{"formula": "4H-SiC", "case": "at 12 GPa, started as P63mc (form 1)", "xc": "PET-OMat-S (machine-learned potential)", "volume [Å³ per atom]": 10.0, "observed": "SiC (24-layer polytype, R3m) at ambient pressure: volume 10.37 Å³/atom (diffraction)"}
{"formula": "Zr2SrBaO6", "sg": "Amm2", "xc": "SevenNet-l3i5 (machine-learned potential)", "lowest optical-branch frequency at the BZ center (negative for an imaginary mode) [1/cm]": -35.86}
{"formula": "TaHfS2Se2", "case": "two-dimensional structure", "xc": "r²SCAN", "electron work function [eV]": 5.07}
{"formula": "Ti3HfO8", "sg": "C222", "xc": "LDA", "effective mass of electrons [m0]": 0.62}
{"formula": "GaBP2", "sg": "P-4m2", "xc": "RPBE+D3", "volume [Å³ per atom]": 15.7}
{"formula": "TiHfSrBaO6", "sg": "F-43m", "xc": "GGA-PBEsol", "formation energy per atom [eV per atom]": -3.35}
{"formula": "Ge4SSeTe2", "sg": "Pm", "case": "Pm order with 33% unlike pairs", "xc": "r²SCANh", "theoretical VBM–CBM gap [eV]": 0.99}
{"formula": "Ge3Si7", "sg": "R3m", "xc": "Tersoff (force field)", "lowest optical-branch frequency at the BZ center (negative for an imaginary mode) [1/cm]": 69.62}